B2CaIr2 (Fddd) by DFT (r2SCAN) -> volume 14.7 Å³ per atom [expt.: volume 14.59 Å³/atom (diffraction)]
CaCu4P2 (R-3m) by r2SCAN+rVV10 -> volume 14.5 Å³ per atom
B2Mg3Rh5 (P4/mbm) by DFT (r2SCAN) -> volume 13.0 Å³ per atom
CrNiB2 (Amm2) by DFT (r2SCAN) -> volume 8.1 Å³ per atom
Zr2ONCl2 (R3m) by rev-vdW-DF2 -> volume 17.4 Å³ per atom
CuNb2Se4 (P3m1) by r2SCAN+D4 -> volume 20.4 Å³ per atom
WTc (Pm-3m) by DFT (r2SCAN) -> volume 15.1 Å³ per atom
CrSe (P4_2/mmc) by r2SCAN+rVV10 -> volume 23.5 Å³ per atom [expt.: CrSe (P63/mmc): volume 17.97 Å³/atom (diffraction)]
CGa2Mo2 (P6_3/mmc) by DFT (r2SCAN) -> volume 14.4 Å³ per atom
B2ClK2O10RbSi3 (P1) by DFT (r2SCAN) -> volume 13.9 Å³ per atom
CaPPt3 (P4/nmm) by r2SCAN+rVV10 -> volume 17.4 Å³ per atom
Br2ClIPb2 (Pmc2_1) by r2SCAN+rVV10 -> volume 30.1 Å³ per atom
BaLiP (P-6m2) by r2SCAN+rVV10 -> volume 25.1 Å³ per atom
BaK6S4 (P4_2/nmc) by DFT (r2SCAN) -> volume 36.4 Å³ per atom
BSe2Ta2 (P-3m1) by DFT (PBE) -> volume 19.8 Å³ per atom
CuScTe2 (P3m1) by r2SCAN+rVV10 -> volume 25.6 Å³ per atom
HgO2Sr (P6_3/mmc) by hybrid DFT (HSE06) -> volume 20.4 Å³ per atom [expt.: HgO2Sr (P3221): volume 20.14 Å³/atom (diffraction)]
CFe2Ge2Lu2 (C2/m) by DFT (r2SCAN) -> volume 15.7 Å³ per atom
As2CuLi4 (R3m) by DFT (r2SCAN) -> volume 15.1 Å³ per atom
As2Cs2Ni (Cmcm) by r2SCAN+rVV10 -> volume 31.2 Å³ per atom
Cl2Zr (P6_3/mmc) by r2SCAN+D4 -> volume 21.9 Å³ per atom [expt.: Cl2Zr (R3m): volume 21.33 Å³/atom (diffraction)]
BaPbF6 (P-1) by DFT (r2SCAN) -> volume 15.3 Å³ per atom [expt.: BaPbF6 (R-3m): volume 15.08 Å³/atom (diffraction)]
NNaZn (P4_2/mmc) by DFT (r2SCAN) -> volume 14.9 Å³ per atom
BrF8N (I-4) by r2SCAN+D4 -> volume 16.5 Å³ per atom